{"compound": "cubic perovskite BaNpO3", "method": "DFT-r2SCAN", "remark": "doubtful", "elastic modulus C44 [GPa]": 61.62, "Poisson's ratio (Hill)": 0.287, "polycrystalline longitudinal sound velocity [km/s]": 5.215, "polycrystalline transverse sound velocity [km/s]": 2.852, "Θ_D (elastic) [K]": 367.6}
{"compound": "ordered Hg0.75Zn0.25Se0.75Te0.25", "space_group": "Pm", "method": "Stillinger-Weber (force field)", "frequency of the lowest Γ-point optical mode (negative values denote imaginary frequencies) [cm⁻¹]": 48.31}
{"compound": "TaNb3Mo3Al", "space_group": "R3", "system": "+0.75% biaxial strain in the (11-20) plane", "method": "DFT-r2SCAN", "density of electronic states g(E) within roughly 0.2 eV on either side of the Fermi level [states/eV per atom]": 0.584, "elastic strain energy [meV per atom]": 1.787, "half-trace of the in-plane stress tensor (compression negative) [GPa]": 2.470}
{"compound": "Ag5Al4", "space_group": "Immm", "system": "+1.2% biaxial strain parallel to (010)", "method": "rMS-RPBEl", "density of electronic states g(E) within roughly 0.2 eV on either side of the Fermi level [states/eV per atom]": 0.350}
{"compound": "alpha-NiMoO4", "space_group": "C2/m", "system": "+2.4% biaxial strain parallel to (001)", "method": "HISS", "CBM effective mass [m_0]": 3.55}
{"compound": "Cs2HgSe2", "space_group": "C2/m", "system": "same cell size and shape as Cs2HgPo2", "measured": "Cs2HgSe2 (Pbam): optical gap 3.0 eV (at an unstated temperature, by diffuse reflectance, on a powder)", "method": "MN12-SX", "remark": "doubtful: a control may not isolate what it is meant to, or may not be quite as described", "calculated smallest valence-to-conduction band gap at the same k-point [eV]": 2.107}
{"compound": "ordered MoSSe0.5Te0.5", "space_group": "P3m1", "system": "-3% biaxial strain parallel to (0001)", "method": "LDA (VWN)", "CBM effective mass [m_0]": 0.49}
{"compound": "Ir3PtCu2", "space_group": "P4mm", "method": "BEEF-vdW", "density of electronic states g(E) within roughly 0.2 eV on either side of the Fermi level [states/eV per atom]": 1.088}